First-principles data

CAM-B3LYP predicts that monoclinic LiNa3Cs2P2 (space group Pm) has a mean atomic volume of 30.4 A^3/atom.

HSE06 gives Ca2Co3Ag (space group R-3m) a mean atomic volume of 19.0 A^3/atom.

r2SCAN gives orthorhombic Zr4CN (space group Cmmm) a mean atomic volume of 16.6 A^3/atom.

PET-OMat-S (machine-learned potential) gives cubic SnAu2Li (space group Fm-3m) a mean atomic volume of 18.8 A^3/atom.

Stillinger-Weber (force field) gives rhombohedral ZnHgSSe (space group R3m) ((0001) biaxial strain, ε = -0.5%) a mean atomic volume of 23.7 A^3/atom.

LC-ωPBE predicts that CuAu-type copper indium sulfide ((110) biaxial strain, ε = +3%) has a mean atomic volume of 21.0 A^3/atom. As measured, unstrained CuInS2 (I-42d) has a volume of 21.04 Å³/atom (diffraction).

PET-OMat-S (machine-learned potential) predicts that AlB2-type Ga2Ba (space group P6/mmm) has a mean atomic volume of 29.5 A^3/atom.

EAM (force field) gives orthorhombic Pt2MoW (space group Pmm2) a mean atomic volume of 16.4 A^3/atom.

r2SCAN gives ZnV2O6 (space group Amm2) a mean atomic volume of 14.8 A^3/atom. Measurements on ZnV2O6 (C2) find a volume of 11.07 Å³/atom (diffraction).

PET-MAD-S 1.6+D3(BJ) (machine-learned potential) predicts that trigonal In6N5P (space group P31m) has a mean atomic volume of 16.8 A^3/atom.

PET-MAD-S 1.6 (machine-learned potential) gives orthorhombic AuCs2As (space group Cmcm) a mean atomic volume of 37.3 A^3/atom.

HSE06 gives orthorhombic CuRuNbHf (space group Pmmm) a mean atomic volume of 16.1 A^3/atom.

optPBE-vdW predicts that rhombohedral yttrium oxybromide (space group R-3m) has a mean atomic volume of 21.6 A^3/atom.

rSCAN gives tetragonal SnSi7 (space group P-4m2) ((001) biaxial strain, ε = +1.2%) a mean atomic volume of 22.0 A^3/atom.

SevenNet-l3i5 (machine-learned potential) gives orthorhombic Mo5Nb (space group Cmmm) a mean atomic volume of 16.2 A^3/atom.

PBEsol predicts that cubic YHg (space group Pm-3m) has a mean atomic volume of 24.7 A^3/atom. As measured, YHg (Pm-3m) has a volume of 24.92 Å³/atom (diffraction).